Calculated properties

Crystal; Space group; Case; Functional; Remark; Result; expt.
(001)-oriented Ta2VC3 surface; Immm, No. 71; 4.6 Å thick film; PET-MAD-S 1.6 (machine-learned potential); -; specific surface energy 3.96 J m-2; -
Ba2HfNbO6; P4/mmm, No. 123; neutral oxygen self-interstitial (O_{i}), 30-atom supercell, referenced to the pure elements; PBEsol; doubtful; energy of formation -1.61 eV; -
PtPdTe4; P21/c; (001) surface, 9.8 Å film; PBEsol; -; specific surface energy 0.46 J m-2; -
perovskite cesium cadmium fluoride; -; rubidium-for-cesium substitution (Rb_{Cs}), 1-in-8 replacement; PBE+D3(BJ); -; "calculated largest gap near EF 3.234 eV; calculated highest occupied to lowest unoccupied eigenvalue gap 3.234 eV"; -
PdNi; R-3m; (11-20) surface, 8.0 Å film; PBE; doubtful: it includes the strain energy of another functional's geometry; specific surface energy 1.67 J m-2; -
MnPd2Li; Fm-3m; -; PBEsol; -; magnetic moment 1.11 Bohr magnetons per atom; -
Ba3SrNb2O9; P-3m1, No. 164; -; HSE06@PBE; -; calculated energy band gap 4.87 eV; -
spinel disodium tungstate; -; -; r2SCAN+rVV10; -; V/N 13.2 Å3/atom; volume = 13.59 Å³/atom (298 K, diffraction)
Li4PtPdGa2; R3m, No. 160; -; LDA; -; electronic density of states near the Fermi level (within about 0.4 eV) 0.328 states/eV per atom; -
tetragonal lanthanum oxychloride; -; nitrogen-for-oxygen substitution (N_{O}), 1-in-8 replacement; PBE; -; "lattice constant a 4.165 Å; lattice parameter c 6.921 Å; ⟨dNN⟩ (dopant site, 4-fold coordination) 2.433 Å; volume change per atom 0.784 %"; -
(110)-oriented ordered Hf0.5Zr0.5O2 surface; I4_1/a, No. 88; 7.1 Å thick film; PBE; -; electron affinity (EA) 2.17 eV; -
(11-20)-oriented LaNiSnH2 surface; P6_3/mmc, No. 194; 8.9 Å thick film; PBE; -; workfunction 3.90 eV; -